DFT results

compound & symmetry & case & measured & theory & remark & computed band gap [eV] \\
\hline
MgPb & P4/mmm & (001) in-plane biaxial strain of +1.2% & - & DFT-LDA & - & 0.00 \\
HfMn & P-6m2 & - & - & DFT (PBE) & not the ground state & 0.00 \\
WTi3Se5Te3 & P3m1 & under 2 GPa & - & DFT (PBE) & - & 0.00 \\
Sc4BN5 & C2/m & - & - & HSE03 & - & 0.89 \\
ordered Sn0.5Ge1.5SiN4 & Pm & ε_[100] = +2.4%, uniaxial & - & PBE+D3(BJ) & - & 2.20 \\
ordered CuGa0.5Al0.5O2 & P-3m1 & ε_[11-20] = -1%, uniaxial & unstrained CuGa0.5Al0.5O2 (alloy, R-3m): band gap 2.84 eV (optical absorption) & PBE0 & - & 3.63 \\
Cu2InGaO4 & P-3m1 & - & - & GW (G₀W₀@PBE) & - & 1.48 \\
GaBNAs & P-6m2 & - & - & PBEsol+D3(BJ) & doubtful: it relaxed to a cell whose proportions differ from the given one's by over 8% & 0.14 \\
CsCl-type CaTl & - & - & - & r2SCAN meta-GGA & - & 0.00 \\
ordered Sn0.5Ge0.5S & Pmn2_1 & - & - & rVV10 & - & 0.90 \\
TiGaCl6 & R3 & - & - & r2SCAN+rVV10 & - & 0.49 \\
lithium bismuthate & R-3 & - & LiBiO3 (Pccn): band gap 1.63 eV & PBE0@PBE & - & 3.31 \\
Rb2Pd3Se4 & Fddd & - & - & LAK & - & 1.18 \\
CaZnAsI & Pmm2 & - & - & HSE06@PBE & - & 1.77 \\
ordered Si0.5Ge0.5 & P3m1 & - & Si0.5Ge0.5 (alloy, amorphous): optical gap 1.45 eV (film, hydrogenated a-Si,Ge:H, about 50 at.% Ge, glow discharge, Tauc plot) & HSE06@PBE & - & 0.90 \\
BaSrHf2O6 & P4/mmm & +2% biaxial strain in the (001) plane & - & revTPSS & - & 3.49 \\